Computed values

According to r2SCAN+rVV10, r-BN (#160) (-1% biaxial strain in the (0001) plane) (remark: without LO-TO splitting) has a top optical phonon of 1421 cm⁻¹. In the lab, unstrained BN (rhombohedral, ABC stacking, R3m) shows a highest zone-centre phonon of 1366 cm⁻¹ (powder, Raman spectroscopy).
According to LDA, Hf2VS2Se3Te (#8) has a net moment of 0.14 μB per atom.
At the PBEsol level, rubidium lanthanum oxide (RbLaO2) (#160) shows an energy of formation of -2.66 eV per atom.
At the r2SCAN level, calcite-type MgCO3 (-3% uniaxial strain along [1-100]) shows a lattice constant a of 4.540 Å, a lattice constant c of 15.03 Å, a density of 3.074 g/cm³, a mean distance to the nearest neighbour of 1.442 Å, a shortest distance from Mg to its first shell of neighbours of 2.063 Å and a longest distance from Mg to its first shell of neighbours of 2.104 Å. Experimentally, unstrained MgCO3 (R-3c) has a = 4.634, c = 15.018 Å (diffraction). Experimentally, unstrained MgCO3 (magnesite, R-3c) has a density of 3 g/cm³ (288 to 293 K).
According to PBEsol, the W-Ru compound WRu3 (#221) has an electron-phonon coupling constant λ of 0.632, an electrons' mean free path at 300 K of 7.206 nm and a lowest optical phonon at the zone centre (negative if imaginary) of 117.3 cm⁻¹.
According to PET-OMAD-S (machine-learned potential), barium cadmium nitride (BaCd2N2) (#164) has a volume of 17.5 Å³ per atom.
According to WC, ordered Mg0.5Cd0.5SiP2 (#82) has a theoretical smallest direct gap of 1.418 eV.
According to HSE06, ZnAgIn (P4/nmm) has a theoretical band gap of 0.00 eV.